GeSi5C6 (P3m1) (-4.5% biaxial strain in the (0001) plane) was studied in GFN1-xTB (tight binding) (remark: without LO-TO splitting), where its highest-frequency Γ mode without LO–TO splitting equals 821 cm⁻¹.

Within PET-MAD-S 1.6 (machine-learned potential), Al2NP (R3m) (remark: without LO-TO splitting) is found to have a highest-frequency Γ mode without LO–TO splitting of 674 cm⁻¹.

Within EAM (force field), FeCoNi (I4mm) (remark: without LO-TO splitting) is found to have a highest-frequency Γ mode without LO–TO splitting of 273 cm⁻¹.

Within PET-MAD-S 1.6 (machine-learned potential), Cd3SeTe2 (P3m1, #156) (remark: without LO-TO splitting) is found to have a highest-frequency Γ mode without LO–TO splitting of 175 cm⁻¹.

cadmium nickel silicide (CdNi2Si) (P6_3/mmc, #194) was studied in SevenNet-l3i5 (machine-learned potential) (remark: without LO-TO splitting), where its highest-frequency Γ mode without LO–TO splitting equals 365 cm⁻¹.

Within PET-OMat-S (machine-learned potential), hafnium zirconium aluminum carbide (HfZrAl3C4) (P-6m2, #187) (remark: without LO-TO splitting) is found to have a highest-frequency Γ mode without LO–TO splitting of 784 cm⁻¹.

Al2NiCu intermetallic (Fm-3m, #225) was studied in EAM (force field) (remark: without LO-TO splitting), where its highest-frequency Γ mode without LO–TO splitting equals 257 cm⁻¹.

cobalt nickel silicide (CoNiSi4) (P4/mmm, #123) was studied in GFN1-xTB (tight binding) (remark: without LO-TO splitting), where its highest-frequency Γ mode without LO–TO splitting equals 356 cm⁻¹.

Within PBE, LaSbO3 (P21/m) (remark: without LO-TO splitting) is found to have a highest-frequency Γ mode without LO–TO splitting of 636 cm⁻¹.

Within PET-OMat-S (machine-learned potential), ordered Ge0.75Si0.25 (R3m, #160) (biaxially strained by -2.25% in the (0001) plane, cell otherwise fixed) (remark: without LO-TO splitting) is found to have a highest-frequency Γ mode without LO–TO splitting of 402 cm⁻¹.

Measurements on NiWO4 (P2/c) find a highest zone-centre phonon of 892 cm⁻¹ (monoclinic wolframite, single crystal, 300 K, polarized Raman scattering). Within PBEsol, monoclinic nickel tungstate (remark: not the ground state; without LO-TO splitting) is found to have a highest-frequency Γ mode without LO–TO splitting of 829 cm⁻¹.

AuCu3-type YSn3 (Pm-3m, #221) (ε = -3.6% along [111], all other strain components zero) was studied in r²SCAN (remark: without LO-TO splitting), where its highest-frequency Γ mode without LO–TO splitting equals 168 cm⁻¹.

In experiments on WS2 (P63/mmc), the highest zone-centre phonon is 438 cm⁻¹ (at 300 K, by infrared reflectance, on a pressed pellet). tungsten disulfide (P6_3/mmc, #194) (keeping the WSe2 lattice) was studied in LDA (remark: without LO-TO splitting), where its highest-frequency Γ mode without LO–TO splitting equals 412 cm⁻¹.

Within MACE-MPA-0 (machine-learned potential), CuAlSb2P2 (C2, #5) (remark: without LO-TO splitting) is found to have a highest-frequency Γ mode without LO–TO splitting of 332 cm⁻¹.

When unstrained SiS2 (bulk chain structure of edge-sharing tetrahedra, Ibam) is measured, the highest zone-centre phonon is 630 cm⁻¹ (Raman). Within PBEsol, tetragonal silicon disulfide (uniaxial strain ε = -1.5% along [100]) (remark: without LO-TO splitting) is found to have a highest-frequency Γ mode without LO–TO splitting of 542 cm⁻¹.

WTaAl6 intermetallic (C2/m, #12) was studied in PET-OMAD-S (machine-learned potential) (remark: without LO-TO splitting), where its highest-frequency Γ mode without LO–TO splitting equals 360 cm⁻¹.